strontium gallium phosphide Sr4GaP in No. 65 / r²SCAN / cell volume per atom: 42.2 Å3/atom
Sc2Mg2Pd3 intermetallic in No. 166 / r²SCAN / cell volume per atom: 18.7 Å3/atom
CeMg5Ru2 in P42/ncm / r²SCAN / cell volume per atom: 20.8 Å3/atom
Gd2VO4(AsO4) in No. 119 / r²SCAN / cell volume per atom: 13.7 Å3/atom
thallium neptunium tin sulfide Tl2Np3SnS8 in No. 160 / r2SCAN+rVV10 / cell volume per atom: 30.5 Å3/atom
calcium palladium silicide Ca3Pd7Si4 in No. 12 / r²SCAN / cell volume per atom: 17.1 Å3/atom
sodium calcium neptunium sulfide Na3Ca2NpS6 in No. 12 / r²SCAN / cell volume per atom: 22.9 Å3/atom
SnSbP in No. 8 / r2SCAN+rVV10 / cell volume per atom: 26.8 Å3/atom
C14H16N6O2 in Cc / r2SCAN+rVV10 / cell volume per atom: 9.3 Å3/atom
LaMg2Cu2 in C2/m / r²SCAN / cell volume per atom: 21.8 Å3/atom
NaGd(SO4)2·H2O in No. 154 / r²SCAN / cell volume per atom: 11.7 Å3/atom [measured: volume 11.64 Å³/atom (296 K, diffraction)]
VMnFe14 intermetallic in No. 65 / r²SCAN / cell volume per atom: 11.9 Å3/atom
CaLa3Ru intermetallic in No. 8 / r²SCAN / cell volume per atom: 36.4 Å3/atom
scandium nickel arsenide ScNi6As4 in No. 187 / r²SCAN / cell volume per atom: 13.3 Å3/atom
LaRuPO in No. 129 / r²SCAN / cell volume per atom: 17.4 Å3/atom
TbHoCF2 in No. 156 / r²SCAN / cell volume per atom: 14.6 Å3/atom
MgPd8Ga2 in C2/m / r²SCAN / cell volume per atom: 14.9 Å3/atom
copper gallium oxide CuGa2O4 in No. 141 / r2SCAN+U / cell volume per atom: 10.2 Å3/atom
calcium nickel germanide CaNi2Ge in No. 194 / r²SCAN / cell volume per atom: 17.4 Å3/atom
KTl2AsBr6 in No. 148 / r2SCAN+rVV10 / cell volume per atom: 34.1 Å3/atom
Ba2MnPt3Sb4 in P-4m2 / r2SCAN+rVV10 / cell volume per atom: 24.3 Å3/atom
La6N5F in No. 12 / r²SCAN / cell volume per atom: 18.4 Å3/atom
Na4ZnU3N8 in R-3m / r²SCAN / cell volume per atom: 14.1 Å3/atom
Sr2Ni2Ga3 intermetallic in No. 12 / r²SCAN / cell volume per atom: 20.1 Å3/atom
Ag3SeS in P-1 / r²SCAN / cell volume per atom: 21.7 Å3/atom
aluminum chromium uranium oxide AlCrUO6 in No. 163 / r2SCAN+U / cell volume per atom: 10.8 Å3/atom
Ba3Si2P4 in No. 15 / r2SCAN+rVV10 / cell volume per atom: 26.6 Å3/atom
titanium iron silicide Ti2Fe3Si4 in No. 64 / r²SCAN / cell volume per atom: 12.6 Å3/atom
LaNiSiN in No. 129 / r²SCAN / cell volume per atom: 15.2 Å3/atom
erbium molybdenum boride ErMoB3 in No. 11 / r²SCAN / cell volume per atom: 11.3 Å3/atom [measured: volume 11.31 Å³/atom (diffraction)]
La3Mg11 intermetallic in No. 71 / r²SCAN / cell volume per atom: 27.4 Å3/atom
rubidium chromium uranium sulfide Rb2Cr2US6 in No. 12 / r2SCAN+rVV10 / cell volume per atom: 24.7 Å3/atom